| Crystal | Symmetry | System | measured | Method | Remark | Result |
|---|---|---|---|---|---|---|
| BaGe6 | No. 63 | - | - | r2SCAN meta-GGA | - | density of states within about 0.4 eV of the Fermi energy 0.244 states/eV per atom |
| Cd3Zn3SSe5 | No. 156 | - | - | mTASK | - | calculated band gap Eg 2.35 eV |
| wurtzite InAs | P63mc | +1% uniaxial strain along [0001] | unstrained InAs (F-43m): volume 27.79 Å³/atom (diffraction) | rMS-RPBEl | - | mean atomic volume 29.4 Å3/atom |
| ZnSc2GeN4 | No. 121 | - | - | N12 | - | elastic constant C13 131.6 GPa; elastic constant C33 207.8 GPa; elastic constant C44 67.44 GPa; Poisson's ratio (Voigt–Reuss–Hill average) 0.344; longitudinal sound velocity vl (polycrystalline) 7.007 km/s; shear sound speed (polycrystalline) 3.414 km/s |
| ordered Zn0.6Hg0.4S0.2Te0.8 | No. 160 | - | - | DFT (PBEsol) | - | bulk modulus K 48 GPa |
| zeta phase FeZn13 | - | -1.2% (001) biaxial strain | unstrained FeZn13 (C2/m): volume 14.66 Å³/atom (293 K, diffraction) | r2SCAN meta-GGA | - | mean atomic volume 13.7 Å3/atom |
| Ti6AlGa2N3 | No. 12 | C2/m configuration, 67% heteroatomic pairs | - | r2SCAN meta-GGA | - | density of states within about 0.4 eV of the Fermi energy 0.439 states/eV per atom |
| Ir2Si | No. 225 | - | - | AM05 | doubtful: it includes the strain energy of another functional's geometry | ΔHf -0.47 eV per atom |
| NiCo4 | I4/mmm | - | - | r2SCAN meta-GGA | - | ρ_calc 9.083 g/cm3; avg. NN distance rNN 2.473 angstrom; a 2.475 angstrom; unit-cell edge length c 17.57 angstrom; average distance from the Co site to its 12 nearest neighbors 2.478 angstrom |
| AuGe4 | No. 68 | - | - | MS-PBEl | - | ΔHf 0.09 eV per atom |
| IrCoRhAl4 | No. 38 | - | - | r2SCAN meta-GGA | - | density of states within about 0.2 eV of the Fermi energy 0.381 states/eV per atom |
| Ir4ZnGa3 | No. 123 | - | - | HSE06 hybrid DFT | - | calculated band gap Eg 0.00 eV |